rocksalt SnTe (space group Fm-3m) | GGA-PBE (remark: negative for an imaginary frequency, so the structure is unstable in this method; without LO-TO splitting) | ω<sub>max</sub>(Γ) -29 cm-1; vs experiment: zone-centre TO phonon = 3.2 meV (rock salt, 4 K)
BiMnO3 (space group C2/c) | AM05 (remark: without LO-TO splitting) | ω<sub>max</sub>(Γ) 522 cm-1; vs experiment: highest zone-centre phonon = 628 cm⁻¹ (monoclinic distorted perovskite, single crystal, 10 K, infrared reflectivity)